DFT results

Calculations on KAuI3 (space group P21/c) with r²SCAN+rVV10 yield an atomic volume of 37.7 Å³ per atom. Measurements on it find a volume of 39.01 Å³/atom (diffraction).
Calculations on Hf2Ni3Si (space group P6_3/mmc, no. 194) with r2SCAN yield an atomic volume of 13.7 Å³ per atom.
With r2SCAN, we obtain for VPt5Ge (space group P4/mmm, no. 123) an atomic volume of 15.6 Å³ per atom.
Calculations on Cs2NaSbCl6 double perovskite (space group Fm-3m) with r²SCAN+rVV10 yield an atomic volume of 30.4 Å³ per atom.
Calculations on CsTlGeO4 (space group P2_1/m, no. 11) with r2SCAN yield an atomic volume of 18.3 Å³ per atom.
With r2SCAN, we obtain for CaPt2Zn9 (space group I41/amd) an atomic volume of 15.9 Å³ per atom.
With r²SCAN+rVV10, we obtain for Rb2AgCaBr6 (space group P4/mmm, no. 123) an atomic volume of 33.1 Å³ per atom.
With r2SCAN, we obtain for Ag2O(SeO4) (space group Pnnm) an atomic volume of 17.0 Å³ per atom.
Calculations on TaCoNiPt (space group Pmmm, no. 47) with r2SCAN yield an atomic volume of 13.2 Å³ per atom.
Calculations on CsBiUO6 (space group Imma, no. 74) with r2SCAN yield an atomic volume of 18.7 Å³ per atom.
Calculations on Gd2NBr3 (space group P-1, no. 2) with r²SCAN+rVV10 yield an atomic volume of 26.4 Å³ per atom. When it is measured, the volume is 26.43 Å³/atom (diffraction).
With r2SCAN, we obtain for Fe3NiN (space group Pm-3m, no. 221) an atomic volume of 10.7 Å³ per atom.
With r²SCAN+U+rVV10, we obtain for LiCoBr3 (space group Ama2, no. 40) an atomic volume of 27.5 Å³ per atom.
With r2SCAN, we obtain for MoIr7 (space group Fm-3m) an atomic volume of 14.3 Å³ per atom.
Calculations on RbBa4Sb3O (space group I4/mcm) with r²SCAN+rVV10 yield an atomic volume of 36.7 Å³ per atom.
With r2SCAN, we obtain for Y2RhGa6 (space group P-3m1, no. 164) an atomic volume of 18.2 Å³ per atom.
Calculations on MoCr2Ge (space group Ama2) with r2SCAN yield an atomic volume of 13.6 Å³ per atom.
With r2SCAN, we obtain for CaAu2Zn2 (space group I4/mmm, no. 139) an atomic volume of 19.9 Å³ per atom.
Calculations on RbNa3Cu2As2 (space group Pm) with r2SCAN yield an atomic volume of 23.5 Å³ per atom.
Calculations on B11 ZrAg with r2SCAN yield an atomic volume of 20.3 Å³ per atom. In the lab, it shows a volume of 19.85 Å³/atom (diffraction).
Calculations on Hf4AlC2Se (space group P-6m2, no. 187) with r2SCAN yield an atomic volume of 16.2 Å³ per atom.
With r2SCAN, we obtain for Na2ScNpS4 (space group P2/m, no. 10) an atomic volume of 22.1 Å³ per atom.
Calculations on ReNClF5 (space group P2_1/m, no. 11) with r²SCAN+rVV10 yield an atomic volume of 15.3 Å³ per atom.
With r2SCAN, we obtain for NaPdSnO4 (space group Imma, no. 74) an atomic volume of 13.2 Å³ per atom.